Calculated properties

Calculations on Cr3Au5 (Cmmm) with DFT-PBEsol (remark: not the ground state) yield a volume per atom of 16.3 A^3/atom. With DFT-HSE06, we obtain for InTi3N (Pm-3m, #221) a volume per atom of 14.4 A^3/atom. With DFT-HSE06, we obtain for Sb2O3 (P63mc, #186) (4 GPa) a volume per atom of 13.2 A^3/atom. In the lab, Sb2O3 (Fd-3m) at ambient pressure shows a volume of 17.34 Å³/atom (diffraction). Calculations on InAu4 (Imma, #74) with MACE-MPA-0 (machine-learned potential) yield a volume per atom of 19.1 A^3/atom. With PET-OMAD-S (machine-learned potential), we obtain for MoRh8 (I4/mmm) (-3% biaxial strain in the (001) plane) a volume per atom of 13.2 A^3/atom. With HSE06+D3, we obtain for C2N2 (Pbca, #61) (biaxially strained by -2% in the (001) plane) a volume per atom of 17.1 A^3/atom. With DFT-HSE06, we obtain for Mg2Cr4CAs (P-3m1, #164) (remark: doubtful) a volume per atom of 16.8 A^3/atom. Calculations on CuAuRb2Te2 (C2/m, #12) with DFT (LDA) yield a volume per atom of 33.6 A^3/atom. With DFT-PBEsol, we obtain for Al2PdNi5 (I4/mmm, #139) a volume per atom of 11.5 A^3/atom. Calculations on NS2 (P-1, #2) (4.5 GPa) with PET-OMat-S+D3(BJ) (machine-learned potential) yield a volume per atom of 14.8 A^3/atom. With DFT-PBEsol, we obtain for ordered Ti5Zn4Al0.5Ga0.5 (I4/mmm, #139) a volume per atom of 14.9 A^3/atom. Calculations on Cs2AgSiBr5Cl (I4mm) with DFT-r2SCAN yield a volume per atom of 30.8 A^3/atom. With DFT-PBEsol, we obtain for Sn2Ag3Cu3Sb2 (Pm, #6) a volume per atom of 18.9 A^3/atom. With DFT-r2SCAN, we obtain for Cu4Ti (I4/m, #87) a volume per atom of 12.4 A^3/atom. Calculations on Ga2Al2Se3S (P3m1) (at 1 GPa) with r2SCAN+D3(BJ) yield a volume per atom of 23.1 A^3/atom. With PET-OMAD-S (machine-learned potential), we obtain for Li2ZnGeSe4 (Pmn21) a volume per atom of 22.9 A^3/atom. When Li2ZnGeSe4 (Pc) is measured, the volume is 23.15 Å³/atom (296 K, diffraction). With MACE-MPA-0 (machine-learned potential), we obtain for Ta3TiC3Si (R3m, #160) a volume per atom of 12.3 A^3/atom. Calculations on Al3MgSr (I-4m2, #119) with DFT-HSE06 yield a volume per atom of 23.6 A^3/atom. With DFT-PBEsol, we obtain for HgNaSe (C2/m, #12) (+2% uniaxial deformation along [001]) a volume per atom of 27.7 A^3/atom. Calculations on CsCoO2 (Fd-3m) with DFT-PBEsol (remark: doubtful) yield a volume per atom of 17.4 A^3/atom. Calculations on PbBa3O4 (Amm2, #38) with SCAN yield a volume per atom of 20.5 A^3/atom. Calculations on Cu2SrSe4 (I41/a, #88) with DFT-r2SCAN yield a volume per atom of 24.5 A^3/atom. Calculations on ordered LiGa1.5Al0.5In (Immm, #71) with SevenNet-l3i5 (machine-learned potential) yield a volume per atom of 19.2 A^3/atom. With DFT-PBEsol, we obtain for Ni2PdIrMn4 (Cmmm, #65) (10 GPa) a volume per atom of 11.1 A^3/atom.